compound; symmetry; case; measured; method; theoretical band gap [eV]
HfMoN2; P-6m2; +1.5% shear strain between [11-20] and [1-100]; -; DFT-PBE; 0.00
K2Zn3N2Te; P6/mmm; -; -; DFT-HSE06; 1.80
CdMnSe2; Cm; +1.6% biaxial strain in the (010) plane; -; DFT-PBEsol; 0.84
zinc-blende AlAs; -; (001) biaxial strain, ε∥ = +1.5%, ε⊥ = 0; unstrained AlAs (cubic, F-43m): band gap = 2.16 eV (indirect); PBEsol0; 2.66
Mn2PCl; No. 160; -; -; DFT-PBE; 0.83
ordered InTe0.5Se0.5; No. 156; -; -; HSE06@PBE; 0.58
Sn; I4/mmm; -; Sn (α, Fd-3m): band gap = 0.0 eV (0 K); DFT-HSE06; 0.00
InGa2BP4; P3m1; P3m1 order with 30% unlike pairs; -; DFT-PBE; 0.00
ordered Ge0.5Si0.5C; No. 156; with the lattice vectors of SnSiC2; -; DFT-r2SCAN; 1.98
MgCd2ZnTe4; I-4; -; -; DFT-PBEsol; 1.00
Sb2SeTe2; No. 166; with the lattice vectors of Ga2SeTe2; unstrained Sb2SeTe2 (alloy, R-3m): band gap = 0.24 eV (300 K, infrared transmission); r2SCAN+rVV10; 0.00
Heusler FeCo2Ge; No. 225; under 10 GPa; -; DFT-r2SCAN; 0.00